NbSn₂Se₆ (#12), at 0.5 GPa; r2SCAN+D3(BJ); cell length a: 13.78 Å; length of lattice vector b: 3.691 Å; unit-cell edge length c: 9.057 Å; ρ: 5.948 g/cm³; avg. NN distance rNN: 2.636 Å; shortest Nb–neighbor distance in the first coordination shell: 2.593 Å
C₄H₆N₂Te₂Ge (#59), at 3 GPa; r2SCAN+D3(BJ); cell length a: 7.211 Å; length of lattice vector b: 9.876 Å; unit-cell edge length c: 5.566 Å; ρ: 3.435 g/cm³; avg. NN distance rNN: 1.277 Å; shortest Ge–neighbor distance in the first coordination shell: 1.875 Å
KCu4S3 (P4/mmm), +1% biaxial strain in the (001) plane; r2SCAN; cell length a: 3.889 Å; unit-cell edge length c: 9.214 Å; ρ: 4.639 g/cm³; avg. NN distance rNN: 2.447 Å; shortest Cu–neighbor distance in the first coordination shell: 2.298 Å; d_max from Cu to its first coordination shell: 2.931 Å [expt.: unstrained KCu4S3 (KCu4S3 type, P4/mmm): a = 3.908, c = 9.28 Å (single crystal, X-ray diffraction); unstrained KCu4S3 (tetragonal, P4/mmm): density = 4.565 g/cm³ (X-ray density)]
Sn8Si7C (R3m), at 1 GPa; r2SCAN; cell length a: 4.147 Å; unit-cell edge length c: 81.89 Å; ρ: 4.731 g/cm³; avg. NN distance rNN: 2.469 Å; shortest Si–neighbor distance in the first coordination shell: 2.331 Å; d_max from Si to its first coordination shell: 2.612 Å
ZnSiO₃ (#155), -1% biaxial strain in the (0001) plane; PBEsol; cell length a: 4.867 Å; unit-cell edge length c: 12.85 Å; ρ: 5.348 g/cm³; avg. NN distance rNN: 1.830 Å; shortest O–neighbor distance in the first coordination shell: 1.782 Å; d_max from O to its first coordination shell: 1.935 Å [expt.: unstrained ZnSiO3 (ilmenite, R-3): density = 5.253 g/cm³ (X-ray density, powder X-ray diffraction)]
In4NPAs2 (P-4m2); r2SCAN; cell length a: 4.098 Å; unit-cell edge length c: 11.45 Å; ρ: 5.647 g/cm³; avg. NN distance rNN: 2.462 Å
NbCr₂Se₅S (#8), -0.5% uniaxial strain along [010]; rev-vdW-DF2; cell length a: 13.20 Å; length of lattice vector b: 3.453 Å; unit-cell edge length c: 8.269 Å; ρ: 5.751 g/cm³; avg. NN distance rNN: 2.443 Å; shortest Se–neighbor distance in the first coordination shell: 2.465 Å
Co2Cu3In5 (P3m1), at 4 GPa; r2SCAN; cell length a: 3.039 Å; unit-cell edge length c: 21.18 Å; ρ: 8.649 g/cm³; avg. NN distance rNN: 2.631 Å; shortest Cu–neighbor distance in the first coordination shell: 2.427 Å; d_max from Cu to its first coordination shell: 2.692 Å
Sr₄TiCoO₈ (#65), at 12 GPa; r2SCAN (remark: doubtful: the run may have ended in a false, metastable or unconverged electronic or spin state); cell length a: 5.254 Å; length of lattice vector b: 12.30 Å; unit-cell edge length c: 5.253 Å; shortest Co–neighbor distance in the first coordination shell: 1.817 Å; d_max from Co to its first coordination shell: 1.928 Å
MgZn₅Se₂Te₄ (#156); HSE06; cell length a: 4.265 Å; unit-cell edge length c: 21.11 Å; ρ: 5.092 g/cm³; avg. NN distance rNN: 2.583 Å; shortest Se–neighbor distance in the first coordination shell: 2.471 Å; d_max from Se to its first coordination shell: 2.565 Å
Sr₂YO₃ (#164), P3m1 order with 33% unlike pairs; r2SCAN; cell length a: 3.526 Å; unit-cell edge length c: 8.789 Å; ρ: 5.479 g/cm³; avg. NN distance rNN: 2.458 Å
orthorhombic acetic acid (C₂H₄O₂); rVV10; cell length a: 12.98 Å; length of lattice vector b: 3.824 Å; unit-cell edge length c: 5.764 Å; ρ: 1.394 g/cm³; avg. NN distance rNN: 1.114 Å [expt.: a = 13.151, b = 3.923, c = 5.762 Å (40 K, X-ray diffraction, on the paper's own axes)]